AgCuAl (space group P3m1) by EAM (force field) -> volume 15 Å^3/atom
Ag2NiSn (space group Pmm2), +1.5% biaxial strain in the (001) plane by GGA-PBE -> volume 17 Å^3/atom
WMoTa2S8 (space group P3m1), at 2 GPa by rev-vdW-DF2 -> volume 18 Å^3/atom
ZnCdTe2 (space group P-4m2), at 4.5 GPa by r2SCAN meta-GGA -> volume 29 Å^3/atom
Ta2O5 (space group Pbam) by GGA-PBE -> volume 18 Å^3/atom [experiment: Ta2O5 (Pmmm): volume = 12.73 Å³/atom (diffraction)]
InGa4AlAs6 (space group R3) by GGA-PBEsol -> volume 24 Å^3/atom
In4S3Se3 (space group R32) by r2SCAN meta-GGA -> volume 24 Å^3/atom
AuAg2CuIn (space group R3m), at 6 GPa by r2SCAN meta-GGA -> volume 17 Å^3/atom
Cr4Co8Ga3Al (space group R-3m) by GGA-PBE -> volume 12 Å^3/atom
MgGa2GeN4 (space group Pmm2), +2% biaxial strain in the (001) plane by GGA-PBEsol -> volume 12 Å^3/atom
chalcopyrite silver aluminum selenide, -4.5% biaxial strain in the (100) plane by PBE+D4 -> volume 24 Å^3/atom [experiment: unstrained AgAlSe2 (I-42d): volume = 23.83 Å³/atom (diffraction)]
defect chalcopyrite zinc gallium selenide by DFT-LDA -> volume 23 Å^3/atom
InAg7O4 (space group C2/m) by PET-OMAD-S (machine-learned potential) -> volume 17 Å^3/atom
ZrW (space group Cmmm) by DFT-LDA -> volume 17 Å^3/atom
CdGeCS (space group Pmm2) by rev-vdW-DF2 -> volume 18 Å^3/atom
TaNbCo6 (space group P-6m2), -2.4% uniaxial strain along [0001] by PET-OMat-S (machine-learned potential) -> volume 12 Å^3/atom